First-principles data

crystal; symmetry; system; functional; result; measured
Pt2CuIn; P4/mmm; -; phonons alone in PBEsol, at 300 K; electron mean free path λ (300 K) 31.7 nm; -
NaCaNbS4; Pnma; -; r2SCAN meta-GGA; volume 26.5 A^3/atom; -
CsNbO2F2; P4/mmm; -; r²SCAN+rVV10; E_form -3.14 eV/atom; -
SrMg5As4; P2/m; -; r²SCAN+rVV10, without spin-orbit coupling; electron band mass 0.38 m₀; -
massicot (lead(II) oxide); -; -; PBEsol, of the electrons alone, at long wavelengths; "index of refraction (n) 2.636; birefringence Δn 0.223"; refractive index 2.51 (massicot, at 589 nm), size of the birefringence 0.2 (massicot)
zirconium triselenide (ZrSe3); P21/m; -; HSE06 hybrid DFT; calculated direct band gap 1.38 eV; -
SrPbS2; P4/mmm; -; r²SCAN+rVV10; "density 5.58 g/cm³; formation energy ΔEcp relative to the most competing phases -6 meV/atom; cohesive energy Ec 4.39 eV/atom"; -
BaNiSn3; I4mm; -; r2SCAN meta-GGA; volume 25.6 A^3/atom; -
Cs2Sn2O3; C2/c; -; r²SCAN+rVV10; E_form -1.62 eV/atom; -
YInS3; R3m; -; r²SCAN+rVV10; "m*_DOS,e 0.25 m₀; m*e along the lightest axis 0.23 m₀; effective electron mass mn* in the direction of largest mass 0.35 m₀; interband spacing to the next-higher band at the electron band edge 2.73 eV; hole density-of-states effective mass 3.44 m₀; lowest hole effective mass in any crystal direction 1.40 m₀"; -
KPd2P2; P4/mmm; -; r2SCAN meta-GGA; magnetization M 0.00 Bohr magnetons per atom; -
Ba3B2C4N4; C2/m; -; r²SCAN+rVV10; volume 18.7 A^3/atom; -
Ba3Hf2O7; I4/mmm; -; r2SCAN meta-GGA; E_form -3.52 eV/atom; -
zircon-type scandium phosphate; -; -; r2SCAN meta-GGA; "optical dielectric constant 3.55; wavenumber of the lowest optical phonon at the Γ point 125 cm^-1; highest phonon frequency at Γ with the non-analytical term correction 1203 cm^-1"; -
zinc selenide (ZnSe); -; -; a calculation of effective masses (r²SCAN on HSE06's structure, without spin-orbit coupling); "mean hole effective mass mh* 0.67 m₀; m*_DOS,e 0.13 m₀; m*e along the lightest axis 0.13 m₀; effective electron mass mn* in the direction of largest mass 0.13 m₀; interband spacing to the next-higher band at the electron band edge 4.54 eV; hole density-of-states effective mass 2.01 m₀"; hole mass 0.6 m_e (zincblende), electron mass 0.13 m_e
AuScO2; R-3m; start: HSE06; G0W0 from HSE06 (with r²SCAN's spin-orbit coupling added); "spin-orbit-corrected minimum direct gap from HSE06-based G₀W₀ 3.33 eV; G0W0+SOC offset of the lowest direct gap above the band gap (HSE06 starting point) 0.00 eV"; -